Crystal	Space group	Case	Method	Computed band gap [eV]	lab value
hexagonal ZnMg2O3	P-6m2, No. 187	+1% biaxial strain in the (0001) plane	GW (G0W0@r2SCAN)	3.98	-
monoclinic Sn3Ge3Se2Te4	Cm, No. 8	at 4.5 GPa	rVV10	0.24	-
orthorhombic Al3Sr2Ge	Pmm2, No. 25	-	GGA-PBEsol	0.00	-
trigonal LiCsGeF6	P312, No. 149	+1.5% biaxial strain in the (0001) plane	HISS	9.63	-
In5Al2P4As3	R3m	on the lattice of Ga5Al2P4As3	GGA-PBEsol	0.63	-
CsRbSrSe2O8	R3m	-	MS1	4.43	-
tetragonal AlP (aluminum phosphide)	P4_2/mnm, No. 136	+3% uniaxial strain along [001]	HSEsol	2.00	unstrained AlP (F-43m): band gap 2.45 eV (300 K, indirect absorption edge)
Al3N2As	P3m1	on the lattice of Al3N2P	HSE06 hybrid DFT	0.00	-
orthorhombic Pd3MoTi2Ge3	Amm2, No. 38	-	HSE06 hybrid DFT	0.00	-
rhombohedral TaLaCa2O6	R-3, No. 148	-	PBE0	6.07	-
cubic SnBi12O20	I23, No. 197	-	HISS	4.20	band gap 2.86 eV (powder, 295 K, diffuse reflectance)
InGaB3As5	Cm	-	r2SCAN meta-GGA	0.43	-